| Crystal | Space group | Theory | Remark | Result | expt. |
|---|---|---|---|---|---|
| Tl4SiO4 | I41/a | r²SCAN | - | mass density 7.34 g/cm^3; decomposition energy ΔEd (compound minus competing phases) 20 meV atom⁻¹; crystal binding energy relative to isolated atoms 4.23 eV atom⁻¹ | - |
| AcSb2O4I | C2/m, no. 12 | r²SCAN+rVV10 | - | ΔEf -2.02 eV atom⁻¹ | - |
| Na5AsS4F2 | Amm2, no. 38 | r²SCAN | - | net spin moment 0.00 Bohr magnetons per atom | - |
| NbHS2 | R3m, no. 160 | phonons at Γ and the response to a field (r²SCAN+rVV10) | - | static dielectric constant εs (AMSET input) 10.2; effective phonon energy for polar optical scattering 51 meV | - |
| Ti2NbMo2 | I4/mmm | r²SCAN | - | ΔEf -0.03 eV atom⁻¹ | - |
| ZnC2N4H2 | Pnnm, no. 58 | G0W0@r²SCAN (with r²SCAN's spin-orbit coupling added) | - | calculated G0W0+SOC direct band gap 6.03 eV; calculated difference between the direct and fundamental band gaps (G0W0+SOC) 0.02 eV | - |
| Th3Si3Br2 | C2/m, no. 12 | r²SCAN+rVV10 | - | calculated E_gap 0.00 eV | - |
| Th2CoOsSi2 | Imm2, no. 44 | r²SCAN | - | calculated E_gap 0.00 eV | - |
| HoCuAs2 | P4/nmm, no. 129 | HSE06 | 4f levels left out | calculated E_gap 0.00 eV | - |
| BeSiP2 | P-4m2, no. 115 | HSE06 | - | calculated smallest direct band-gap energy Eg,dir 1.71 eV | - |
| Li2BaAs2 | I4/mmm, no. 139 | r²SCAN+rVV10 | - | lowest hole effective mass in any crystal direction 0.39 m_0; hole effective mass in the heaviest direction 0.52 m_0; density of states effective mass of holes mdh 1.59 m_0; separation ΔE between the top valence band and the next lower band at the hole band edge 0.77 eV; minimum energy spacing between the highest and second-highest valence bands near the band edge 0.00 eV; splitting between the spin-up and spin-down valence band maxima 0.00 eV | - |
| GaSeI | R3m, no. 160 | HSE06+D3 | - | net spin moment 0.00 Bohr magnetons per atom | - |
| SnGeI4 | P21, no. 4 | DD-RSH-CAM with spin-orbit coupling | - | calculated DD-RSH-CAM direct–fundamental gap difference Eg,dir − Eg 0.08 eV | - |
| TlCuSe | P4/nmm, no. 129 | HSE06 | - | ΔEf -0.35 eV atom⁻¹ | formation enthalpy = -81.37 kJ/mol (298 K, EMF) |
| BaCu4S3 | Cmcm | a learned potential, at 300 K with vibrations, on a structure that the potential relaxed and DFT didn't | - | volume at 300 K from a machine-learned potential including vibrational effects 18.16 Å³/atom | volume = 18.24 Å³/atom (diffraction) |
| PrRh2IrB2 | Cmmm | r²SCAN+rVV10, from the Fermi surface | - | mean plasma frequency 4.75 eV | - |